formula, space group, case, method, remark, result, experimental value
Cs2TaCl6, Fm-3m, -, DFT-r2SCAN, the magnetic order is undecided, net magnetic moment μ 0.11 μB per atom, -
IrCu3, #166, -, the RPA on formation and cohesion (on r²SCAN's orbitals), -, formation energy from exact exchange plus RPA correlation (EXX+RPA) 0.05 eV/atom; atomisation energy per atom within the random phase approximation (RPA) 4.20 eV/atom, -
Cs2SiP2, Ibam, (010) surface, DFT-r2SCAN, -, IP 1.91 eV, -
RbAuTe, P63/mmc, -, r²SCAN+rVV10, -, calculated VBM–CBM gap 0.00 eV, -
Zn2GeS4, I-42m, -, "G0W0 from r²SCAN, before the exciton", -, "calculated Eg (G0W0, no excitonic correction) 3.99 eV", -
Li2SiO3, Cmc21, -, DFT-r2SCAN, -, ΔEf -2.73 eV/atom, "formation enthalpy = -1648 kJ/mol (powder, 298.15 K, hydrofluoric acid solution calorimetry)"
Pr2Co3RuGe4, P-4m2, -, DFT-r2SCAN, -, volume 17.3 Å³/atom, -
ZnTe, #181, -, r²SCAN+rVV10, -, crystal density 6.29 g/cc; energy above the lowest-energy combination of other phases 141 meV per atom; atomization energy per atom 2.49 eV/atom, "ZnTe (F-43m): cohesive energy = 2.4 eV per atom; ZnTe (zincblende, F-43m): density = 5.636 g/cm³"
Sb2AsS2, #12, -, G0W0 from r²SCAN (with r²SCAN's spin-orbit coupling added), -, "calculated G0W0+SOC direct band gap 0.81 eV; calculated ΔEg (direct minus fundamental, SOC-corrected G0W0) 0.19 eV", -
Y2GeTe, #166, -, DFT-r2SCAN, -, volume 27.8 Å³/atom, -
SrCaMgP2, #36, -, AMSET (on r²SCAN's bands), -, μe in the photovoltaic cell 62.3 cm2/V·s; μh in the photovoltaic cell 38.4 cm2/V·s, -
La4BiTe3, I4/mmm, -, r²SCAN+rVV10, -, incompressibility 59 GPa, -